* ordered Sn₀.₇₅Ge₀.₂₅Se (space group Pm), -1.5% uniaxial strain along [010]: r²SCAN+rVV10 strain energy per atom 0.952 meV per atom, uniaxial stress (tension positive) -0.768 GPa
* LiTaO2 (space group P63/mmc): DFT-PBEsol total (electronic + ionic) dielectric constant 13.9
* monoclinic AlNbO₄: rev-vdW-DF2 calculated band gap Eg 3.59 eV
* La₂O₂Te (space group I4/mmm), +0.75% uniaxial strain along [110]: DFT-PBEsol average volume per atom 21.7 Å3/atom; vs measured: unstrained La2O2Te (I4/mmm): volume = 22.26 Å³/atom (diffraction)
* Re2As3P5 (space group P1): GAM GH 97.54 GPa, Hill-averaged Young's modulus 236.4 GPa, Poisson's ratio (Voigt–Reuss–Hill average) 0.212, longitudinal sound velocity vl (polycrystalline) 6.006 km s⁻¹, transverse elastic wave velocity in the polycrystal 3.632 km s⁻¹, Debye temperature from elastic wave velocities 465.9 K
* Ge13C (space group I-4m2), -2% biaxial strain in the (001) plane: HISS (remark: doubtful) calculated direct gap Eg,dir 0.306 eV
* Rb₅AuO₂Te (space group P4/mmm): PET-OMAD-S (machine-learned potential) elastic constant C44 6.35 GPa, Poisson's ratio (Voigt–Reuss–Hill average) 0.303, longitudinal sound velocity vl (polycrystalline) 2.839 km s⁻¹, transverse elastic wave velocity in the polycrystal 1.509 km s⁻¹, Debye temperature from elastic wave velocities 156.6 K
* MgNa₂SiSe₄ (space group I-42m): PET-OMAD-S (machine-learned potential) average volume per atom 27.3 Å3/atom